## PdZn5 in P2/m
HSE06 results
mean atomic volume: 14.4 Å³/atom

## RbKO6 in C2/m
PBEsol results
mean atomic volume: 16.9 Å³/atom

## TiNbPtAl5 in Pmm2, No. 25
PET-OMat-S (machine-learned potential) results
mean atomic volume: 15.9 Å³/atom

## rhombohedral LaNiO3
HSEsol results
mean atomic volume: 10.9 Å³/atom
observed: volume 11.25 Å³/atom (diffraction)

## MgCd2Ir2Ag in I4mm
PBEsol results
mean atomic volume: 16.4 Å³/atom

## AgGaSe2O8 in C2/m, No. 12, -3% biaxial strain parallel to (001)
r2SCAN+D3(BJ)-ATM results
mean atomic volume: 12.6 Å³/atom

## Nb4Mo in I4/m, No. 87
HSEsol results
mean atomic volume: 16.9 Å³/atom

## NaInSnF6 in P312, No. 149, +1% biaxial strain parallel to (0001)
r2SCAN results
mean atomic volume: 18.1 Å³/atom